Calculated properties

Formula, Space group, System, Functional, Result, experiment
B20 MnSi, -, +1.6% uniaxial strain along [111], DFT-LDA, electronic DOS in a window of about ±0.2 eV centered on the Fermi energy 0.928 states/eV per atom; spin polarization P close to the Fermi level -9.84 %; maximum local spin moment 0.685 μ_B; ΔE vs. the undeformed cell 3.129 meV atom⁻¹; uniaxial tensile stress (negative in compression) 6.013 GPa, "unstrained MnSi (cubic B20, P213): ordered moment = 0.4 μB (for Mn, 0 K)"
MgZnO2, #26, -, DFT (PBE), computed minimum direct band gap 2.028 eV, "MgZnO2 (alloy, P63mc): band gap = 4.5 eV (film)"